Formula, Space group, Case, Functional, Remark, Result, lab value
orthorhombic PbTiO3 (lead titanate), "Amm2, no. 38", -, GW (G0W0 from PBE), -, calculated E_g (direct) 3.968 eV, -
tetragonal PPt2SnY, "P4/nmm, no. 129", -, r2SCAN, -, heat of formation -0.93 eV/atom, -
Pd4Au3Ag, C2/m, -, PBE, -, shortest Pd–neighbor distance in the first coordination shell 2.846 Å; first-shell Pd bond distance (max.) 2.882 Å, -
monoclinic BiBr2CuI2, "P2/m, no. 10", pressure: 1.5 GPa, LDA, -, calculated E_g (direct) 0.341 eV, -
C5Si7, P3m1, at 3 GPa, GFN1-xTB (tight binding), -, density of electronic states g(E) within roughly 0.4 eV on either side of the Fermi level 0.158 states/eV per atom, -
tetragonal BLaNNi, "P4/nmm, no. 129", -, PET-MAD-S 1.6 (machine-learned potential), -, cell volume per atom 12.9 Å^3/atom, volume = 13.29 Å³/atom (diffraction)
tetragonal N3W4, "I4/mmm, no. 139", in the unit cell of Nb4N3, PBEsol, -, density of electronic states g(E) within roughly 0.2 eV on either side of the Fermi level 0.851 states/eV per atom, -
trigonal AlAsGaSb, "P3m1, no. 156", ε_biax = -1% in the (0001) plane, PBEsol, without LO-TO splitting, highest optical phonon frequency at Γ 334 cm⁻¹, -